First-principles data

Measurements on SrCuN (Pnma) find a volume of 17.92 Å³/atom (diffraction). According to MACE-MPA-0 (machine-learned potential), hexagonal SrCuN [P63/mmc] has an average volume per atom of 15.5 Å³/atom.

At the MACE-MPA-0 (machine-learned potential) level, tetragonal MgIn2TiO6 [P4/mmm] shows an average volume per atom of 12.1 Å³/atom.

According to PET-OMAD-S+D3(BJ) (machine-learned potential), hexagonal AlB5N6 [P-62m] (+1.5% equibiaxial strain in (0001)) has an average volume per atom of 9.5 Å³/atom.

At the LDA level, orthorhombic ordered CsPbBr2.5I0.5 [Cmmm] (+1.6% equibiaxial strain in (010)) shows an average volume per atom of 40.8 Å³/atom.

Experiment gives unstrained LiF (Fm-3m) a volume of 8.17 Å³/atom (diffraction). According to CHGNet 0.3.0 (machine-learned potential), wurtzite lithium fluoride (-2% equibiaxial strain in (11-20)) has an average volume per atom of 10.4 Å³/atom.

At the rev-vdW-DF2 level, trigonal HfTaCN [P3m1] shows an average volume per atom of 11.3 Å³/atom.

According to PBE, NbSiC2 [R3m] has an average volume per atom of 12.4 Å³/atom.

According to LDA, trigonal Pb2CdSe3 [P-3m1] has an average volume per atom of 25.3 Å³/atom.

Measurements on CuI (F-43m) find a volume of 29.08 Å³/atom (diffraction). At the GFN1-xTB (tight binding) level, marshite (copper monoiodide) shows an average volume per atom of 29.7 Å³/atom.

According to PBEsol, rhombohedral MoCu5 [R-3c] (+1.5% equibiaxial strain in (0001)) has an average volume per atom of 12.3 Å³/atom.

According to PBEsol, tetragonal CoNiSi2 [P4/mmm] (-1.2% equibiaxial strain in (100)) has an average volume per atom of 10.6 Å³/atom.

In the lab, FeAsS (P21/c) shows a volume of 14.62 Å³/atom (diffraction). At the PBEsol level, arsenopyrite iron arsenide sulfide shows an average volume per atom of 13.9 Å³/atom.